Simulation summary

Compound & Symmetry & Method & Volume [Å³ per atom] & observed \\
\hline
TiPdSi2 & Pmn21 & PET-MAD-S 1.6 (machine-learned potential) & 14.3 & - \\
monoclinic NbWS₂Se₂ & Cm, no. 8 & PBE+D3(BJ) & 19.0 & - \\
rhombohedral KBiO₃ & R-3c, no. 167 & PBE & 15.4 & - \\
rhombohedral ordered InSe₀.₅S₀.₅ & R3m, no. 160 & MACE-MPA-0+D3(BJ) (machine-learned potential) & 28.7 & - \\
tetragonal ordered Cs₀.₅K₀.₅Sn₂Cl₅ & I422, no. 97 & r2SCAN & 30.1 & - \\
monoclinic Pb₂Be₂MgS₅ & C2/m, no. 12 & PBE & 24.6 & - \\
monoclinic ordered CdSn₂S₁.₅Se₁.₅ & P2/m, no. 10 & PET-OMat-S (machine-learned potential) & 25.1 & - \\
L10-ordered MnGa & - & PBE & 13.5 & - \\
zinc-blende FeN & F-43m, no. 216 & PET-OMat-S (machine-learned potential) & 9.4 & volume 9.99 Å³/atom (diffraction) \\
cubic AlSb & F-43m, no. 216 & PBEsol & 29.3 & volume 28.86 Å³/atom (diffraction) \\
ZrTiO4 & I-4m2 & SevenNet-l3i5 (machine-learned potential) & 13.3 & - \\
cubic ordered Si₀.₁₂₅Ge₀.₈₇₅ & P-43m, no. 215 & PBEsol & 22.6 & - \\
byströmite (MgSb₂O₆) & - & PBEsol & 11.3 & volume 10.97 Å³/atom (diffraction) \\
tetragonal TiSn₃Si₄S₁₆ & I-4m2, no. 119 & LDA & 21.4 & - \\
LaFe2P2 & I4/mmm & PBEsol & 15.3 & - \\
Ru2B3 & P63/mmc & PET-MAD-S 1.6 (machine-learned potential) & 9.4 & volume 9.36 Å³/atom (diffraction) \\
monoclinic ordered Mg₀.₂₅Cd₀.₇₅Se₀.₅Te₀.₁₂₅S₀.₃₇₅ & Cm, no. 8 & MACE-MPA-0+D3(BJ) (machine-learned potential) & 27.5 & - \\
monoclinic ordered CaGe₀.₅Sn₁.₅O₃ & Cm, no. 8 & PBEsol & 17.4 & - \\
hexagonal La₂O₃ & - & r2SCAN & 16.4 & La2O3 (Ia-3): volume 18.62 Å³/atom (diffraction) \\
triclinic ZnHg₅Te₆ & P1, no. 1 & PET-OMAD-S (machine-learned potential) & 29.2 & - \\
rhombohedral ordered In₀.₅Ga₀.₅S₀.₅Se₀.₅ & R3m, no. 160 & MACE-MPA-0+D3(BJ) (machine-learned potential) & 25.6 & - \\
ZrPtSi2 & Pmn21 & PBE & 16.0 & - \\
trigonal ordered CdSe₀.₅Te₀.₅ & P3m1, no. 156 & LDA & 30.6 & - \\
monoclinic PbMg₅Te₂Se₄ & Cm, no. 8 & PBEsol & 29.6 & - \\